Calculated properties

Crystal & Symmetry & Case & expt. & Theory & Remark & Result \\
\hline
MgCdZnTe$_3$ & No. 156 & -0.5% isotropic strain within the (0001) plane & - & DFT (PBE) & doubtful & static k value 10.7 \\
MgSeO & R3 & on the lattice of MgTeO & - & HSE06@PBE & - & calculated lowest direct bandgap 2.330 eV \\
KNaGeF$_6$ & No. 216 & (001) plane strained biaxially by -1.5%, remaining dimensions unchanged & - & GW (G0W0@PBE) & - & calculated E$_g$ 10.47 eV \\
α-MnS & No. 225 & at 6 GPa & MnS (rock salt, Fm-3m) at ambient pressure: highest zone-centre phonon 185 cm⁻¹ (infrared reflectance) & revPBE & not the ground state; without LO-TO splitting & highest Γ-point phonon frequency 254 1/cm \\
Hf$_2$ZrVO$_8$ & No. 65 & -1.2% isotropic strain within the (001) plane & - & r2SCAN meta-GGA & - & total magnetic moment per atom 0.08 μB per atom \\
V2WCN2 & Pm & - & - & DFT (PBEsol) & - & density of states within about 0.2 eV of the Fermi energy 0.297 states/eV per atom \\
Li$_3$PbGaTe$_4$ & No. 215 & - & - & PW91 & without LO-TO splitting & highest Γ-point phonon frequency 310 1/cm \\
CdCuO$_2$ & No. 123 & - & - & DFT (PBE) & - & E$_f$ -0.59 eV atom⁻¹ \\
W2MoTe2SSe3 & - & sheet, +0.75% biaxial strain in its plane & - & HSE06@PBE & - & calculated E$_g$ 1.80 eV \\
Sb$_4$Se$_3$Te$_3$ & - & 2D sheet, uniaxial strain ε$_{xx}$ = +2.25%, x ∥ shortest lattice vector & - & HSE06@PBE & - & calculated lowest direct bandgap 1.177 eV \\
HfSnO$_4$ & No. 59 & - & - & B3LYP & - & calculated lowest direct bandgap 3.832 eV \\
2H-CuGaO2 & P63/mmc & +1% biaxial strain in the (0001) plane & - & DFT (PBE) & - & strain component in the direction normal to (0001) -0.405 % \\
Ge$_2$ZrTiO$_6$ & No. 160 & uniaxial [0001] strain of -2.4% & - & HSE06 hybrid DFT & - & calculated lowest direct bandgap 3.802 eV \\
CdTe & No. 194 & - & CdTe (F-43m): volume 34.01 Å³/atom (diffraction) & DFT-LDA & - & mean atomic volume 26.7 A^3/atom \\
CoAl$_2$O$_4$ spinel & - & uniaxial [110] strain of -2.4% & unstrained CoAl2O4 (cubic, Fd-3m): density 4.37 g/cm³ & DFT-LDA & - & D$_{calc}$ 4.619 g/cm³; mean NN distance 1.893 Å; minimum first-shell distance around O 1.882 Å; d$_{max}$ from O to its first coordination shell 1.919 Å; mean ε$_{trans}$ 0.722 % \\
BaCa2Sb2 & Cmc21 & - & - & MACE-MPA-0 (machine-learned potential) & - & K$_0$ 31 GPa \\
Zn$_3$Ge$_2$ & No. 127 & - & - & r2SCAN meta-GGA & doubtful & density of states within about 0.2 eV of the Fermi energy 0.432 states/eV per atom \\
RuW$_2$NbO$_8$ & No. 65 & - & - & PET-OMAD-S (machine-learned potential) & - & mean atomic volume 11.0 A^3/atom \\
Hg2GaAlS4 & I-4 & on the lattice of Au2GaAlS4 & - & DFT (PBE) & - & mean NN distance 2.315 Å; average distance from the Hg site to its 4 nearest neighbors 2.631 Å \\
cubic perovskite SrMoO$_3$ & - & - & - & PET-OMat-S (machine-learned potential) & - & mean atomic volume 13.4 A^3/atom \\
OsFe$_3$B$_4$ & No. 6 & - & - & DFT (PBE) & - & cell length a 4.101 Å; length of lattice vector b 2.957 Å; unit-cell parameter c 5.671 Å; D$_{calc}$ 9.684 g/cm³; mean NN distance 1.976 Å; β angle of the conventional unit cell 90.05 degrees \\
In$_2$Ga$_3$AuSb$_6$ & No. 156 & - & - & PET-MAD-S 1.6 (machine-learned potential) & - & K$_0$ 48 GPa \\
NbSi7C8 & P3m1 & +1.5% biaxial strain in the (0001) plane & - & PET-MAD-S 1.6 (machine-learned potential) & - & energy relative to the unstrained structure 7.783 meV per atom; mean biaxial stress (tension positive) 7.517 GPa \\
NaSbO3 & Pm-3m & - & NaSbO3 (R-3): volume 12.92 Å³/atom (diffraction) & DFT (PBEsol) & - & mean atomic volume 12.1 A^3/atom \\
CeLaSb$_2$Te$_2$ & No. 99 & uniaxial [100] strain of -1.5% & - & PET-OMat-S (machine-learned potential) & - & energy relative to the unstrained structure 1.476 meV per atom; uniaxial tensile stress (negative in compression) -1.055 GPa \\
YNi$_5$ & No. 191 & +2% isotropic strain within the (0001) plane & - & DFT (PBEsol) & - & total magnetic moment per atom 0.22 μB per atom \\
KAgBr$_2$ & No. 164 & - & - & PBE0 & - & calculated E$_g$ 3.75 eV \\
GeSi4C5 & R3m & - & - & rev-vdW-DF2 & - & mean atomic volume 11.8 A^3/atom \\
Mo2SeS3 & - & sheet, -0.8% uniaxial strain along a shortest lattice vector & - & DFT (PBEsol) & - & calculated lowest direct bandgap 1.738 eV \\
GeSnO$_2$ & No. 28 & - & - & HSE06@PBE & - & calculated E$_g$ 2.63 eV \\
CdCoF$_4$ & No. 65 & shear strain of +3% between the [001] and [100] directions & - & DFT (PBEsol) & - & total magnetic moment per atom 0.50 μB per atom \\
La2FeAlO6 & P4/mmm & at 6 GPa & - & PET-OMat-S (machine-learned potential) & - & mean atomic volume 10.9 A^3/atom \\